First-principles data

tetragonal Zn2RbAsTe (space group I4mm, no. 107) by HSE06 with spin-orbit coupling → CB-edge spin splitting Δc from HSE06 0.000 meV, HSE06+SOC band gap 1.41 eV, valence-band-edge spin splitting calculated with HSE06 0.000 meV, HSE06 valence-band split-off energy 0.592 eV, αR (CBM, HSE06) 0.01 eV Å, VBM Rashba splitting coefficient calculated with HSE06 0.02 eV Å
rhombohedral GaPH3I3 (space group R3, no. 146) by HSE06 with spin-orbit coupling → CB-edge spin splitting Δc from HSE06 0.000 meV, HSE06+SOC band gap 2.95 eV, fraction of the valence-band-edge spin texture along a single axis (HSE06) 50 %, valence-band-edge spin splitting calculated with HSE06 33 meV, αR (CBM, HSE06) 0.02 eV Å, VBM Rashba splitting coefficient calculated with HSE06 0.37 eV Å
ScO(OH) (space group Cmc21) by HSE06 with spin-orbit coupling → CB-edge spin splitting Δc from HSE06 0.000 meV, HSE06+SOC band gap 6.34 eV, valence-band-edge spin splitting calculated with HSE06 0.000 meV, αR (CBM, HSE06) 0.00 eV Å, VBM Rashba splitting coefficient calculated with HSE06 0.00 eV Å, HSE06 lowest direct band gap minus fundamental band gap, both including spin–orbit coupling 0.00 eV
orthorhombic Bi2Ag2SeS3 (space group Imm2, no. 44) by HSE06 with spin-orbit coupling → CB-edge spin splitting Δc from HSE06 101 meV, HSE06+SOC band gap 0.06 eV, valence-band-edge spin splitting calculated with HSE06 30 meV, HSE06 lowest direct band gap minus fundamental band gap, both including spin–orbit coupling 0.03 eV, valley splitting Δv of the valence band edge at the HSE06 level 0.000 meV
cubic lithium telluride (space group P-43m, no. 215) by HSE06 with spin-orbit coupling → CB-edge spin splitting Δc from HSE06 0.000 meV, conduction-band split-off energy (HSE06) 0.011 eV, HSE06+SOC band gap 2.66 eV, valence-band-edge spin splitting calculated with HSE06 0.000 meV, HSE06 valence-band split-off energy 0.899 eV, HSE06 lowest direct band gap minus fundamental band gap, both including spin–orbit coupling 0.00 eV
GaHTe (space group Cmc21) by HSE06 with spin-orbit coupling → CB-edge spin splitting Δc from HSE06 25 meV, HSE06+SOC band gap 2.83 eV, valence-band-edge spin splitting calculated with HSE06 0.000 meV, VBM Rashba splitting coefficient calculated with HSE06 0.02 eV Å, HSE06 lowest direct band gap minus fundamental band gap, both including spin–orbit coupling 0.30 eV, valley splitting Δv of the valence band edge at the HSE06 level 0.000 meV
orthorhombic HTeO2Cl (space group P212121, no. 19) by HSE06 with spin-orbit coupling → CB-edge spin splitting Δc from HSE06 89 meV, HSE06+SOC band gap 4.12 eV, valence-band-edge spin splitting calculated with HSE06 17 meV, HSE06 lowest direct band gap minus fundamental band gap, both including spin–orbit coupling 0.14 eV, valley splitting Δv of the valence band edge at the HSE06 level 0.000 meV
monoclinic WSeBr4 (space group Cm, no. 8) by HSE06 with spin-orbit coupling → CB-edge spin splitting Δc from HSE06 21 meV, HSE06+SOC band gap 1.20 eV, valence-band-edge spin splitting calculated with HSE06 18 meV, HSE06 lowest direct band gap minus fundamental band gap, both including spin–orbit coupling 0.12 eV, valley splitting Δv of the valence band edge at the HSE06 level 18 meV
PbBi6Te10 (space group R-3m) by HSE06 with spin-orbit coupling → CB-edge spin splitting Δc from HSE06 0.000 meV, HSE06+SOC band gap 0.21 eV, valence-band-edge spin splitting calculated with HSE06 0.000 meV, αR (CBM, HSE06) 0.00 eV Å, VBM Rashba splitting coefficient calculated with HSE06 0.00 eV Å, HSE06 lowest direct band gap minus fundamental band gap, both including spin–orbit coupling 0.02 eV
BiInSe3 (space group P21/m) by HSE06 with spin-orbit coupling → CB-edge spin splitting Δc from HSE06 0.000 meV, HSE06+SOC band gap 0.65 eV, valence-band-edge spin splitting calculated with HSE06 0.000 meV, αR (CBM, HSE06) 0.00 eV Å, VBM Rashba splitting coefficient calculated with HSE06 0.00 eV Å, HSE06 lowest direct band gap minus fundamental band gap, both including spin–orbit coupling 0.17 eV [measured: BiInSe3 (alloy, R-3m): band gap 0.85 eV (film, optical)]
rhombohedral SnPbSrI6 (space group R3m, no. 160) by HSE06 with spin-orbit coupling → CB-edge spin splitting Δc from HSE06 0.000 meV, HSE06+SOC band gap 2.28 eV, valence-band-edge spin splitting calculated with HSE06 1 meV, αR (CBM, HSE06) 0.00 eV Å, VBM Rashba splitting coefficient calculated with HSE06 0.05 eV Å, HSE06 lowest direct band gap minus fundamental band gap, both including spin–orbit coupling 0.00 eV
monoclinic BiTlF4 (space group P21/m, no. 11) by HSE06 with spin-orbit coupling → CB-edge spin splitting Δc from HSE06 0.000 meV, HSE06+SOC band gap 4.57 eV, valence-band-edge spin splitting calculated with HSE06 0.000 meV, αR (CBM, HSE06) 0.00 eV Å, VBM Rashba splitting coefficient calculated with HSE06 0.00 eV Å, HSE06 lowest direct band gap minus fundamental band gap, both including spin–orbit coupling 0.07 eV
monoclinic SnAg3F7 (space group Cm, no. 8) by HSE06 with spin-orbit coupling → CB-edge spin splitting Δc from HSE06 0.000 meV, HSE06+SOC band gap 2.77 eV, valence-band-edge spin splitting calculated with HSE06 60 meV, αR (CBM, HSE06) 0.01 eV Å, HSE06 lowest direct band gap minus fundamental band gap, both including spin–orbit coupling 0.09 eV, valley splitting Δv of the valence band edge at the HSE06 level 60 meV
trigonal Sn2Pt3Se6 (space group P3m1, no. 156) by HSE06 with spin-orbit coupling → CB-edge spin splitting Δc from HSE06 27 meV, HSE06+SOC band gap 0.94 eV, valence-band-edge spin splitting calculated with HSE06 58 meV, HSE06 lowest direct band gap minus fundamental band gap, both including spin–orbit coupling 0.00 eV, valley splitting Δv of the valence band edge at the HSE06 level 58 meV
rhombohedral bismuth telluride (space group R3m, no. 160) by HSE06 with spin-orbit coupling → CB-edge spin splitting Δc from HSE06 396 meV, HSE06+SOC band gap 0.33 eV, valence-band-edge spin splitting calculated with HSE06 177 meV, αR (CBM, HSE06) 0.03 eV Å, HSE06 lowest direct band gap minus fundamental band gap, both including spin–orbit coupling 0.00 eV, valley splitting Δv of the valence band edge at the HSE06 level 0.000 meV [measured: Bi2Te3 (rhombohedral tetradymite, R-3m): band gap 0.13 eV (earlier experiments)]
Ba2H2ICl (space group P4mm) by HSE06 with spin-orbit coupling → CB-edge spin splitting Δc from HSE06 0.000 meV, HSE06+SOC band gap 4.16 eV, fraction of the valence-band-edge spin texture along a single axis (HSE06) 50 %, valence-band-edge spin splitting calculated with HSE06 29 meV, αR (CBM, HSE06) 0.01 eV Å, VBM Rashba splitting coefficient calculated with HSE06 0.23 eV Å